First-principles data

In experiments on CuNbO3 (C2/m), the smallest direct gap is 2.09 eV (powder, diffuse reflectance). the copper niobium oxide CuNbO$_3$ (C2/m, no. 12) was studied in HSE06, where its theoretical direct band gap equals 2.437 eV.